Formula & Symmetry & Case & Method & Remark & Result & experimental value \\
\hline
Sr$_2$NiTeO$_6$ & I4/m & - & HSE06 & not the ground state & theoretical band gap 3.35 eV & Sr2NiTeO6 (C2/m): optical gap = 3.97 eV (at room temperature, by diffuse reflectance, on a powder) \\
scandium aluminate & R32 & - & LDA & - & theoretical smallest direct gap 4.328 eV & - \\
Mo3ReS6Se2 & P3m1 & +1.5% shear strain between [1-100] and [11-20] & r²SCAN+D3(BJ) & - & mean distance to the nearest neighbour 2.413 Å; shortest distance from S to its first shell of neighbours 2.359 Å; longest distance from S to its first shell of neighbours 2.415 Å & - \\
ordered Ga$_{0.75}$Al$_{0.25}$As$_{0.75}$Sb$_{0.25}$ & Cm & +0.8% uniaxial strain along [001] & HSE06@PBE & - & theoretical band gap 0.99 eV & - \\
ordered Ga$_{0.5}$Al$_{0.5}$P$_{0.25}$As$_{0.75}$ & Cm & -1% uniaxial strain along [100] & HSE06@PBE & - & theoretical band gap 1.75 eV & - \\
cubic perovskite CaMoO$_3$ & - & at 3 GPa & PBE & - & lowest optical phonon at the zone centre (negative if imaginary) -56.70 cm⁻¹ & - \\
gallium antimonide & P4/mmm & at 3 GPa & revPBE+SOC & - & theoretical band gap 0.00 eV & GaSb (phase not stated) at ambient pressure: band gap = 0.7 eV (300 K, bulk) \\
RhNiCuAl & P4mm & - & PBEsol & doubtful & mean Fermi velocity 2.921 10⁵ m/s & - \\
GaAlSb2 & Cm & - & MACE-MPA-0 (machine-learned potential) & - & shear modulus (Hill average) 25.66 GPa; Young's modulus (Hill average) 65.93 GPa; Poisson's ratio (Hill average) 0.285; Vickers hardness (empirical estimate) 3.875 GPa; longitudinal speed of sound in a polycrystal 4.243 km/s; transverse speed of sound in a polycrystal 2.328 km/s & Al0.5Ga0.5Sb (alloy, F-43m): Knoop hardness = 335 kgf/mm² (polycrystal) \\
NaTa$_2$O$_5$ & Cmmm & - & r²SCAN & - & density of states within about 0.4 eV of the Fermi level 0.159 states/eV per atom & - \\
1T-TiSe2 & P-3m1 & - & PBE+D3(BJ) & - & volume 20.5 Å³/atom & volume = 21.80 Å³/atom (diffraction) \\
CdZn$_2$Te$_3$ & P6$_3$mc & - & revPBE & - & volume 32.6 Å³/atom & - \\
ilmenite-type ZnTiO3 & R-3 & - & LDA & doubtful & mean electron mass 3.28 m_e & - \\
GaB$_3$N$_2$P$_2$ & Pmm2 & - & rev-vdW-DF2 & - & lattice constant a 3.044 Å; lattice constant b 6.820 Å; lattice constant c 5.362 Å; density 2.866 g/cm³; mean distance to the nearest neighbour 1.619 Å & - \\
In3AlPAs3 & R3m & +1.5% biaxial strain in the (0001) plane & LDA & doubtful: the gap is so narrow that the bands may be inverted & mean electron mass 0.02 m_e & - \\
zinc sulphide & P6$_3$mc & +1% biaxial strain in the (0001) plane & SevenNet-l3i5 (machine-learned potential) & - & volume 20.5 Å³/atom & unstrained ZnS (16-layer polytype, P63mc): volume = 19.78 Å³/atom (diffraction) \\
Li5SbO5 & C2/m & -3% uniaxial strain along [001] & PBEsol & - & lowest optical phonon at the zone centre (negative if imaginary) 185.9 cm⁻¹; mean electronic relative permittivity 3.286; long-wavelength refractive index (mean over directions) 1.813 & - \\
ordered Hf$_{0.5}$Zr$_{0.5}$Se$_2$ & R$\bar{3}$m & at 6 GPa & rev-vdW-DF2 & - & density of states within about 0.2 eV of the Fermi level 0.336 states/eV per atom & - \\
ordered TiGe$_{0.25}$Si$_{1.75}$ & C2 & +3% uniaxial strain along [001] & LAK & doubtful: the average over energy may be far from the value at the Fermi level itself, and can even change the other way & density of states within about 0.4 eV of the Fermi level 0.321 states/eV per atom & - \\
Ru$_3$Ni & Pmmm & - & PBEsol & - & lattice constant a 2.641 Å; lattice constant b 3.706 Å; lattice constant c 5.183 Å; density 11.85 g/cm³; mean distance to the nearest neighbour 2.553 Å; shortest distance from Ni to its first shell of neighbours 2.592 Å & - \\
Cu$_2$AuAg & Pmm2 & +1% biaxial strain in the (001) plane & PET-MAD-S 1.6 (machine-learned potential) & - & volume 14.8 Å³/atom & - \\
ordered Mg$_{0.5}$Zn$_{0.5}$GeSb$_2$ & I$\bar{4}$ & - & PBEsol & - & theoretical band gap 0.00 eV & - \\
Au$_3$CuSn$_4$ & C2/m & -2% biaxial strain in the (001) plane & optB88-vdW & - & density of states within about 0.2 eV of the Fermi level 0.358 states/eV per atom; energy relative to the unstrained cell 5.199 meV/atom; mean in-plane stress, positive in tension -1.856 GPa & - \\
beta-tin monosulfide & Cmcm & +2.4% uniaxial strain along [001] & rev-vdW-DF2 & - & volume 24.3 Å³/atom & unstrained SnS (Pnma): volume = 24.31 Å³/atom (diffraction) \\
BaSrMgReO$_6$ & F$\bar{4}$3m & - & PBE & - & net moment 0.10 μB/atom & - \\
GaAl2P3 & P3m1 & on the lattice of InAl2P3 & PBE+D3(BJ) & doubtful & mean electron mass 0.14 m_e & - \\
BaSrInBiSe$_6$ & F$\bar{4}$3m & - & PBE & - & density 5.327 g/cm³; mean distance to the nearest neighbour 2.907 Å; lattice constant a 10.84 Å; mean distance from the In site to its 6 nearest neighbours 2.663 Å & - \\
CaC2-type barium peroxide & - & - & PBE & without LO-TO splitting & top optical phonon 881 cm-1 & highest zone-centre phonon = 843 cm⁻¹ (powder, Raman) \\
In & I4/mmm & - & PW91 & - & volume 27.5 Å³/atom & volume = 25.49 Å³/atom (diffraction) \\
W2MoSi6 & C222 & +1% biaxial strain in the (001) plane, other dimensions held & PET-OMAD-S (machine-learned potential) & - & energy relative to the unstrained cell 3.885 meV/atom; mean in-plane stress, positive in tension 4.565 GPa & - \\
Ba$_2$PbRuO$_6$ & C2/m & - & revTPSS & - & net moment 0.19 μB/atom & - \\
MgCuO₂ & P2₁/m & - & r²SCAN & - & energy of formation -1.80 eV/atom & - \\